Computed values

PtCu [P4/mmm] by EAM (force field) => volume 12.8 Å³/atom
Zn4TaNbN6 [C2] by r2SCAN => static dielectric constant 36.0
La3RhAl3Sn2 [P-62m] by r2SCAN => D(E) averaged from about 0.2 eV below to about 0.2 eV above EF 0.370 states/eV per atom
CsKPdI3Cl [Pm] by r2SCAN => formation enthalpy -1.34 eV per atom
La3InS [Pm-3m] by HSE06 => bulk modulus 56 GPa
antiperovskite Sr3NSb [Pm-3m], -3% (001) biaxial strain by MS2 => calculated Eg (direct) 0.180 eV; vs experimental value: Sr3NSb (Pm-3m): optical gap 1.15 eV (at an unstated temperature, by diffuse reflectance, on a powder)
Ti6Ga2P [P-62m] by HSE06 => calculated energy gap 0.00 eV
SrO [Pm-3m] by HSE06 => calculated energy gap 4.30 eV; vs experimental value: SrO (Fm-3m): band gap 5.7 eV